First-principles data

At the r2SCAN meta-GGA level, the (0001) facet of low quartz (silicon dioxide) (5.5 Å film) shows a calculated smallest direct gap of 4.318 eV. Experiment gives bulk SiO2 (P42/mnm) an optical gap of 8.75 eV (single crystal, 290 K, optical absorption threshold).
At the rev-vdW-DF2 level, a two-dimensional crystal of trigonal H2Mg2O3 (space group P-3m1) (1 layer) shows a calculated smallest direct gap of 2.401 eV.